Simulation summary

We ran r2SCAN on Ti7W5 (Cmmm) (-3% biaxial strain in the (001) plane) and found that its unit-cell edge length a is 6.243 Å, its b is 18.56 Å, its lattice parameter c is 3.299 Å, its density is 10.90 g cm⁻³, its mean nearest-neighbor separation is 2.708 Å and its minimum distance from Ti to its nearest neighbors is 2.675 Å.

When B1 Mg2 Pt4 (Cmmm, orthorhombic) (at 12 gigapascals) is calculated with r2SCAN, the unit-cell edge length a is 4.099 Å, the b is 11.65 Å, the lattice parameter c is 4.118 Å, the density is 14.18 g cm⁻³, the mean nearest-neighbor separation is 2.260 Å and the minimum distance from B to its nearest neighbors is 2.049 Å.

When α-PbO (P4/nmm) (-1% uniaxial strain along [110]) is calculated with r2SCAN+rVV10, the unit-cell edge length a is 3.958 Å, the lattice parameter c is 5.053 Å, the density is 9.364 g cm⁻³, the mean nearest-neighbor separation is 2.311 Å, the minimum distance from Pb to its nearest neighbors is 2.311 Å and the longest Pb–X distance (X = first-shell neighbor) is 2.311 Å. In the lab, unstrained PbO (litharge, P4/nmm) shows a density of 9.334 g/cm³ (300 K, X-ray cell volume). In the lab, unstrained PbO (α, tetragonal, P4/nmm) shows a = 3.97, c = 5.02 Å.

When C6Br6 (P21/c) (+1.5% biaxial strain in the (100) plane) is calculated with HSE06+D3, the unit-cell edge length a is 8.478 Å, the b is 4.228 Å, the lattice parameter c is 17.54 Å, the density is 3.264 g cm⁻³, the mean nearest-neighbor separation is 1.634 Å and the minimum distance from C to its nearest neighbors is 1.397 Å.

When K2 Pd1 Se2 (Immm, orthorhombic) is calculated with r2SCAN, the unit-cell edge length a is 3.771 Å, the b is 7.429 Å, the lattice parameter c is 9.689 Å, the density is 4.192 g cm⁻³ and the mean nearest-neighbor separation is 2.846 Å.

When Au2 Sc1 Si2 Y1 (P3m1, trigonal) (at 8 gigapascals) is calculated with r2SCAN, the unit-cell edge length a is 4.227 Å, the lattice parameter c is 6.927 Å, the density is 9.046 g cm⁻³, the mean nearest-neighbor separation is 2.608 Å, the minimum distance from Y to its nearest neighbors is 2.884 Å and the longest Y–X distance (X = first-shell neighbor) is 3.470 Å.

When Fe3 Mn1 Ni12 (P4/mmm, tetragonal) (under uniaxial strain of +1% in the [110] direction) is calculated with PBEsol, the unit-cell edge length a is 3.513 Å, the lattice parameter c is 13.89 Å, the density is 8.974 g cm⁻³, the mean nearest-neighbor separation is 2.458 Å, the minimum distance from Ni to its nearest neighbors is 2.448 Å and the longest Ni–X distance (X = first-shell neighbor) is 2.496 Å.

We ran PBEsol on Fe7 Ni2 (P-3m1, trigonal) ((0001) biaxial strain, ε = +2.4%) and found that its unit-cell edge length a is 4.076 Å, its lattice parameter c is 7.182 Å, its density is 8.167 g cm⁻³, its mean nearest-neighbor separation is 2.388 Å, its minimum distance from Ni to its nearest neighbors is 2.391 Å and its longest Ni–X distance (X = first-shell neighbor) is 2.488 Å.

We ran r2SCAN on Al3 Pt1 Y4 (Pmm2, orthorhombic) ((010) biaxial strain, ε = -1.5%) and found that its unit-cell edge length a is 3.831 Å, its b is 4.459 Å, its lattice parameter c is 11.12 Å, its density is 5.520 g cm⁻³, its mean nearest-neighbor separation is 2.863 Å and its minimum distance from Al to its nearest neighbors is 2.707 Å.

We ran r2SCAN on In2 La4 O1 (I4/mmm, tetragonal) and found that its unit-cell edge length a is 4.928 Å, its lattice parameter c is 17.46 Å, its density is 6.276 g cm⁻³ and its mean nearest-neighbor separation is 2.866 Å.

When Nb2 Se1 Te5 Zr1 (P3m1, trigonal) ((0001) biaxial strain, ε = +2.4%) is calculated with r2SCAN+D3(BJ), the unit-cell edge length a is 3.822 Å, the lattice parameter c is 19.81 Å, the density is 6.587 g cm⁻³, the mean nearest-neighbor separation is 2.803 Å, the minimum distance from Nb to its nearest neighbors is 2.649 Å and the longest Nb–X distance (X = first-shell neighbor) is 2.839 Å.

When C<sub>22</sub>H<sub>12</sub>N<sub>2</sub>O<sub>2</sub>S (P-1, triclinic) (at 4 gigapascals) is calculated with rVV10, the unit-cell edge length a is 6.566 Å, the b is 10.09 Å, the lattice parameter c is 10.27 Å, the density is 1.851 g cm⁻³, the mean nearest-neighbor separation is 1.204 Å and the minimum distance from O to its nearest neighbors is 1.457 Å. When C22H12N2O2S (P-1) is measured, a = 7.175, b = 10.612, c = 10.682 Å (173.1 K, X-ray diffraction, on the paper's own axes).

We ran r2SCAN+D3(BJ) on NbS2 (P63/mmc) (-1% uniaxial strain along [11-20]) and found that its unit-cell edge length a is 3.350 Å, its lattice parameter c is 23.60 Å, its density is 4.576 g cm⁻³, its mean nearest-neighbor separation is 2.467 Å, its minimum distance from S to its nearest neighbors is 2.464 Å and its longest S–X distance (X = first-shell neighbor) is 2.476 Å. Experimentally, unstrained NbS2 (phase not stated) has a density of 4.4 g/cm³.

When Ba2 Ga1 In1 O5 (Cm, monoclinic) is calculated with r2SCAN, the unit-cell edge length a is 11.37 Å, the b is 4.229 Å, the lattice parameter c is 6.292 Å, the density is 6.152 g cm⁻³, the mean nearest-neighbor separation is 2.101 Å and the lattice parameter β (conventional cell) is 105.8 deg.

We ran HSE06 on Mg4HgPbSe4Te2 (Cm) (-1.5% biaxial strain in the (010) plane) and found that its unit-cell edge length a is 7.503 Å, its b is 14.02 Å, its lattice parameter c is 6.916 Å, its density is 4.912 g cm⁻³, its mean nearest-neighbor separation is 2.637 Å and its minimum distance from Te to its nearest neighbors is 2.775 Å.

We ran r2SCAN+rVV10 on Hg1 Pb1 Se2 (Amm2, orthorhombic) (at 1 gigapascals) and found that its unit-cell edge length a is 4.331 Å, its b is 4.003 Å, its lattice parameter c is 11.83 Å, its density is 9.160 g cm⁻³, its mean nearest-neighbor separation is 2.833 Å and its minimum distance from Se to its nearest neighbors is 2.711 Å.

We ran PBEsol on Fe6 In1 Sb1 (P4/mmm, tetragonal) ((001) biaxial strain, ε = +3.6%) and found that its unit-cell edge length a is 3.875 Å, its lattice parameter c is 7.082 Å, its density is 8.927 g cm⁻³, its mean nearest-neighbor separation is 2.620 Å, its minimum distance from Fe to its nearest neighbors is 2.616 Å and its longest Fe–X distance (X = first-shell neighbor) is 2.740 Å.

When Cs1 Mn1 O6 Os1 (P-31m, trigonal) is calculated with r2SCAN, the unit-cell edge length a is 5.156 Å, the lattice parameter c is 13.04 Å, the density is 5.244 g cm⁻³ and the mean nearest-neighbor separation is 2.006 Å.

We ran r2SCAN on Al2 Au6 Cu1 (C2/m, monoclinic) and found that its unit-cell edge length a is 10.23 Å, its b is 4.722 Å, its density is 14.64 g cm⁻³, its mean nearest-neighbor separation is 2.612 Å, its lattice parameter β (conventional cell) is 127.3 deg and its minimum distance from Al to its nearest neighbors is 2.563 Å.

We ran r2SCAN on Al5 Sr2 Zn3 (P-4m2, tetragonal) ((110) biaxial strain, ε = -3%) and found that its unit-cell edge length a is 4.328 Å, its lattice parameter c is 10.82 Å, its density is 4.154 g cm⁻³, its mean nearest-neighbor separation is 2.688 Å, its minimum distance from Al to its nearest neighbors is 2.501 Å and its longest Al–X distance (X = first-shell neighbor) is 2.658 Å.

When SrY2Te4 (P2/m) is calculated with HSE06, the unit-cell edge length a is 7.540 Å, the b is 4.448 Å, the lattice parameter c is 8.076 Å, the density is 4.987 g cm⁻³, the mean nearest-neighbor separation is 3.092 Å and the lattice parameter β (conventional cell) is 107.5 deg.

When Mn2 Nb1 Ni4 Ta1 (P4/mmm, tetragonal) is calculated with r2SCAN, the unit-cell edge length a is 3.685 Å, the lattice parameter c is 7.496 Å, the density is 10.09 g cm⁻³, the mean nearest-neighbor separation is 2.606 Å, the minimum distance from Ni to its nearest neighbors is 2.606 Å and the longest Ni–X distance (X = first-shell neighbor) is 2.637 Å.

When Co1 Cr1 Pt6 (P4mm, tetragonal) ((001) biaxial strain, ε = +2%) is calculated with r2SCAN, the unit-cell edge length a is 3.964 Å, the density is 17.83 g cm⁻³, the mean nearest-neighbor separation is 2.735 Å, the minimum distance from Cr to its nearest neighbors is 2.752 Å, the longest Cr–X distance (X = first-shell neighbor) is 2.803 Å and the lattice strain Δd/d<sub>0</sub> of the (001) planes is -2.239 %.

When F5 O1 Tl2 W1 (I4mm, tetragonal) is calculated with r2SCAN, the unit-cell edge length a is 6.042 Å, the lattice parameter c is 8.982 Å, the density is 7.127 g cm⁻³ and the mean nearest-neighbor separation is 2.137 Å.